| formula | space group | case | functional | remark | result | experiment |
|---|---|---|---|---|---|---|
| tetragonal ZrZn2Ge | I4/mmm | - | r2SCAN+rVV10 | - | formation energy -0.33 eV/atom | - |
| tetragonal Hf4AlPb | I422 | - | DFT-PBEsol | - | volume 21.1 Å³/atom | - |
| Ti2NbSb | P4/mmm | - | DFT-PBEsol | - | formation energy -0.40 eV/atom | - |
| orthorhombic ordered In0.8Ga0.2P0.2As0.8 | Imm2 | uniaxial strain ∥ [010]: -1.6% | PET-OMat-S (machine-learned potential) | - | lowest optical phonon at the zone centre (negative if imaginary) 43.69 cm⁻¹ | - |
| monoclinic ordered AgAlSe0.5S1.5 | C2 | - | hybrid DFT (HSE06) | - | lattice constant a 11.96 Å; lattice constant b 5.768 Å; lattice constant c 5.852 Å; density 4.160 g/cm³; mean distance to the nearest neighbour 2.355 Å; β of the conventional cell 118.4 ° | - |
| tetragonal Na2HgTe2 | I4/mmm | - | r2SCAN+D3(BJ) | - | median energy of the optical transitions 4.610 eV | - |
| orthorhombic Sc3B4 | Immm | - | PET-OMAD-S (machine-learned potential) | - | volume 11.7 Å³/atom | - |
| LiFeSn2O6 | R3 | - | Hartree-Fock | not the ground state | elastic constant C44 76.10 GPa; largest spin moment on one atom 4.611 μB; Poisson's ratio (Hill average) 0.270; longitudinal speed of sound in a polycrystal 7.031 km/s; transverse speed of sound in a polycrystal 3.947 km/s; elastic Debye temperature 586.4 K | - |
| orthorhombic NbRh2 | Cmcm | at the lattice parameters of WRh2 | DFT (LDA) | - | calculated band gap 0.00 eV | - |
| Ni4MgSb | C2/m | on the lattice of Ni4ZnSb | DFT (LDA) | - | density of states within about 0.2 eV of the Fermi level 0.641 states/eV per atom | - |
| hexagonal ordered KAgSe0.5Te0.5 | P-6m2 | - | DFT (LDA) | - | volume 26.7 Å³/atom | - |
| orthorhombic ScZr2ZnCu2Al3 | Amm2 | - | DFT-PBEsol | - | bulk modulus 116 GPa | - |
| hexagonal Mg2Mn3O8 | P63mc | - | DFT (r2SCAN) | doubtful: the cells may differ in a second way, such as a distortion that only some of them made, so their differences needn't come from the stated change | formation energy -2.34 eV/atom | - |
| monoclinic Cd3HgZn2Se6 | Cm | - | DFT (r2SCAN) | - | mean distance from Hg to its 4 nearest neighbours 2.648 Å; mean distance from Cd to its 4 nearest neighbours 2.632 Å | - |
| cubic InB3N4 | P-43m | ε_biax = +1% in the (111) plane | DFT (r2SCAN) | - | calculated smallest direct gap 3.777 eV | - |
| rhombohedral ordered Mg0.2Cd0.2Zn0.6S | R3m | - | DFT-PBEsol | - | calculated band gap 1.73 eV | - |
| tetragonal LaYV2O8 | I-4m2 | under 12 GPa | DFT (r2SCAN) | - | calculated smallest direct gap 3.489 eV | - |
| trigonal Ru3Ge2 | P-3m1 | - | optB88-vdW | - | density of states within about 0.2 eV of the Fermi level 1.315 states/eV per atom | - |
| triclinic AgAuN4Te2 | P-1 | uniaxial strain ∥ [010]: +0.75% | r2SCAN+D3(BJ) | - | volume 26.2 Å³/atom | - |
| orthorhombic Mg2ZrGeN4 | Pmn21 | - | HSE12s | - | calculated smallest direct gap 4.356 eV | - |
| monoclinic Cu2SiS3 | - | +1.8% [010]/[100] shear strain | OFR2 | - | calculated band gap 1.29 eV | unstrained Cu2SiS3 (Cc): band gap = 2.56 eV (powder) |
| cubic PdAl2 | Fm-3m | +4.5% [110]/[001] shear strain | EAM (force field) | - | lowest optical phonon at the zone centre (negative if imaginary) 203.5 cm⁻¹ | - |
| orthorhombic ZrPt2 | Immm | at the lattice parameters of NbPt2 | DFT-PBEsol | - | lowest optical phonon at the zone centre (negative if imaginary) 103.3 cm⁻¹ | - |
| CoNi2RhAl4 | Pmmm | - | DFT-PBEsol | - | formation energy -0.74 eV/atom | - |